Simulation summary

vdW-DF-C09 run on epsilon-InSe [P-6m2], neutral Se vacancy (site 1 of 2), 32-atom cell finished: calculated widest gap near the Fermi level = 0.335 eV, calculated gap between filled and empty levels = 0.335 eV; vs measured: undoped InSe (P-6m2): band gap 1.31 eV (4 K, near-band-edge photoluminescence peak)
PBEsol run on GeBi2Te4, neutral Bi-on-Ge antisite in a sheet, under +1% of biaxial strain in its plane, 28-atom cell finished: calculated widest gap near the Fermi level = 0.449 eV, calculated gap between filled and empty levels = 0.000 eV